B₅AlN₄P₂ in R3 by SCAN (remark: doubtful: it includes the strain energy of another functional's geometry) → heat of formation -0.70 eV per atom
PdPtBa₂Ge₄ in Amm2 by MACE-MPA-0 (machine-learned potential) → heat of formation -0.64 eV per atom
ordered Ga₀.₅Al₀.₅As in Cm by DFT-LDA (remark: doubtful: it includes the strain energy of another functional's geometry) → heat of formation -0.40 eV per atom
Ba2Sc2O5 in P4/mmm by SevenNet-0 (machine-learned potential) → heat of formation -3.16 eV per atom
Ni₃Ir₃Mo₄ in P3m1 by DFT (PBEsol) → heat of formation 0.08 eV per atom
ordered SnSe₀.₅Te₀.₅ in Cm by RPA@r2SCAN → heat of formation -0.35 eV per atom
Mg₅Ti₃ in Pmmm by PET-OMat-S (machine-learned potential) → heat of formation 0.17 eV per atom
indium gallium zinc oxide in Imma by DFT (PBEsol) → heat of formation -1.71 eV per atom
BiBa₂SbO₆ in R3̄ by DFT-LDA → heat of formation -2.39 eV per atom
Ta₃NaRb₂O₉ in P3̄m1 by MS2 (remark: doubtful: it includes the strain energy of another functional's geometry) → heat of formation -2.70 eV per atom
Hf₃Si in Cmcm by HSE06 hybrid DFT (remark: doubtful: it includes the strain energy of another functional's geometry) → heat of formation -0.28 eV per atom
chalcopyrite copper indium sulfide by BEEF-vdW → heat of formation -0.54 eV per atom; vs observed: formation enthalpy = -221.7 kJ/mol, or -0.5744 eV/atom
Sr₂OSe in P4/nmm by HSE06 hybrid DFT → heat of formation -2.46 eV per atom
SnCuNi₂ in P4/mmm by PET-OMat-S (machine-learned potential) → heat of formation -0.12 eV per atom
Pt₄Ir₃ in Imm2 by HSE06 hybrid DFT (remark: doubtful: it includes the strain energy of another functional's geometry) → heat of formation 0.08 eV per atom
Y2WMoSi2C in Cm by SOGGA11 → heat of formation -0.71 eV per atom
ordered PbS₀.₅Te₀.₅ in Pmc2₁ by DFT (PBEsol) → heat of formation -0.37 eV per atom
GaMn₆ZrSi₅ in P6̄m2 by HSE06 hybrid DFT (remark: doubtful) → heat of formation -0.14 eV per atom
Co2NiCuAl4 in Amm2 by AM05 (remark: doubtful: it includes the strain energy of another functional's geometry) → heat of formation -0.53 eV per atom
BiSc₅Te₄ in Immm by r2SCAN meta-GGA → heat of formation -1.21 eV per atom
La2PAs in Imma by BEEF-vdW (remark: doubtful: it includes the strain energy of another functional's geometry) → heat of formation -1.57 eV per atom
Sr3SnH2 in Cmcm by DFT (PBEsol) → heat of formation -0.63 eV per atom
PbSn₃Co₂ in Fmm2 by r2SCAN+rVV10 → heat of formation 0.15 eV per atom
Pd₂Sc₂Ge₃ in Cmcm by DFT (PBEsol) → heat of formation -0.80 eV per atom
Fe6CoSi in P4/mmm by OFR2 (remark: doubtful: it includes the strain energy of another functional's geometry) → heat of formation -0.15 eV per atom
Pd₄ZrHf₂Ge₂Si₂ in Immm by BEEF-vdW → heat of formation -0.74 eV per atom
InFe₂Nb₂ in P4/mbm by MACE-MPA-0 (machine-learned potential) → heat of formation -0.01 eV per atom
Ag₃SF₂ in Immm by DFT (PBEsol) → heat of formation -0.68 eV per atom
HfAgBaNaS₄ in I4̄ by HSE06 hybrid DFT → heat of formation -1.48 eV per atom
Y₂O in P3̄m1 by SevenNet-l3i5 (machine-learned potential) → heat of formation -1.74 eV per atom
Zn₂Pb₂SeTe₃ in P4̄m2 by HSE06 hybrid DFT → heat of formation -0.41 eV per atom
AuSi₂ in Pbca by MACE-MPA-0 (machine-learned potential) → heat of formation 0.13 eV per atom